Simulation summary

Calculations on Cd3B2Sn3C2 (space group No. 187) with DFT-PBE yield a calculated band gap of 0.00 eV. With HSE06@PBE, we obtain for ZnMg2O3 (space group No. 156) (-1.6% biaxial strain in the (0001) plane) a calculated band gap of 3.84 eV. Calculations on calcium carbonate (CaCO3) (space group No. 62) with SCAN yield a calculated band gap of 5.37 eV. With vdW-DF2, we obtain for O3-NaCoO2 (space group R-3m) a calculated band gap of 0.89 eV. Calculations on In4SeS3 (space group P3m1) with GW (G0W0 from PBE) yield a calculated band gap of 1.29 eV. With GFN1-xTB (tight binding), we obtain for MoTiS4 (space group No. 187) (-3% biaxial strain in the (0001) plane) (remark: doubtful: it relaxed to a cell whose proportions differ from the given one's by over 8%) a calculated band gap of 0.21 eV. With DFT (LDA), we obtain for Mg2GeSiO6 (space group No. 146) a calculated band gap of 4.31 eV. Calculations on GeSi3 (space group No. 10) with DFT-PBE yield a calculated band gap of 0.25 eV. Calculations on lead zirconate titanate 50/50 (Pb2ZrTiO6) (space group No. 25) with DFT-HSE06 yield a calculated band gap of 3.69 eV. Calculations on titania (TiO2) (space group No. 137) with LDA+U yield a calculated band gap of 2.89 eV. In the lab, TiO2 (phase not stated) shows a band gap of 3.3 eV. Calculations on RuWAs2Cl2 (space group No. 187) with DFT-r2SCAN yield a calculated band gap of 0.00 eV. With DFT-HSE06, we obtain for alpha-BeCl2 (space group Ibam) (-1% biaxial strain in the (100) plane) a calculated band gap of 7.89 eV. With GW (G0W0 from PBEsol), we obtain for TiGe (space group No. 216) a calculated band gap of 0.39 eV. With r2SCANh, we obtain for Hf2CaBaO6 (space group No. 121) a calculated band gap of 5.60 eV. Calculations on SnGe3Se4 (space group No. 6) with LDA (VWN) yield a calculated band gap of 0.54 eV. With DFT-HSE06, we obtain for scandium orthotantalate (ScTaO4) (space group No. 115) a calculated band gap of 4.15 eV. With HSE06@PBE, we obtain for W4S7Te (space group No. 156) (remark: doubtful: the step to a band edge, which was taken from another method's bands, may not hold here) a calculated band gap of 0.90 eV. With DFT-PBE, we obtain for NiCoFe2 (space group No. 160) a calculated band gap of 0.00 eV. With HSE06@PBE, we obtain for ZnCd2MgO4 (space group No. 6) (+3% uniaxial strain along [001]) a calculated band gap of 2.02 eV. Calculations on Al2YScO6 (space group No. 123) with r2SCAN+rVV10 yield a calculated band gap of 2.18 eV. Calculations on Mg4CuAs3 (space group No. 187) (at 6 GPa) with DFT-PBE yield a calculated band gap of 0.00 eV. Calculations on LuYO3 (space group No. 194) (-3.6% uniaxial strain along [0001]) with DFT-PBE yield a calculated band gap of 3.05 eV. With HSE06@PBE, we obtain for GaAl3O6 (space group No. 8) (+4.5% biaxial strain in the (010) plane) a calculated band gap of 4.76 eV. As measured, GaAl3O6 (alloy, R-3c) has a band gap of 7.88 eV (film, XPS energy-loss onset). Calculations on orthorhombic zinc germanium dinitride with HSE06@PBE yield a calculated band gap of 3.17 eV. Experimentally, ZnGeN2 (Pna21) has a band gap of 3.4 eV (vapor-liquid-solid grown, photoluminescence). Calculations on MgNa4Te2Cl2 (space group No. 139) (-2.25% uniaxial strain along [110]) with DFT-HSE06 (remark: doubtful: the step to a band edge, which was taken from another method's bands, may not hold here) yield a calculated band gap of 1.33 eV. Calculations on cubic barium titanium oxide (on the lattice of PbTiO3) with DFT-r2SCAN yield a calculated band gap of 2.23 eV. In the lab, unstrained BaTiO3 (Pm-3m) shows a band gap of 3.41 eV (thermal gap from high-temperature equilibrium conductivity (above 600 C), conductivity minimum vs PO2). Calculations on t-elemental selenium (-1% biaxial strain in the (0001) plane) with r2SCAN+D3(BJ) yield a calculated band gap of 1.03 eV. Experiment gives unstrained Se (P3121) a band gap of 1.86 eV. Calculations on Hf2ZrTiO8 (space group Cm) with DFT-PBE yield a calculated band gap of 2.95 eV. With DFT-PBEsol, we obtain for ZnCs4Cl6 (space group No. 229) (+3% uniaxial strain along [001]) a calculated band gap of 3.86 eV. With DFT-PBEsol, we obtain for AlTi3N (space group No. 221) (+0.75% biaxial strain in the (001) plane) a calculated band gap of 0.00 eV. With r2SCAN0, we obtain for Al2Ru (space group No. 70) (+1% uniaxial strain along [100]) a calculated band gap of 1.40 eV. Experiment gives unstrained Al2Ru (Fddd) a band gap of 0.3 eV (polycrystal, 95% dense, Arrhenius fit of resistivity above 500 K). Calculations on HgCdAsBr (space group No. 160) (-2.4% uniaxial strain along [0001]) with HSEsol yield a calculated band gap of 0.00 eV.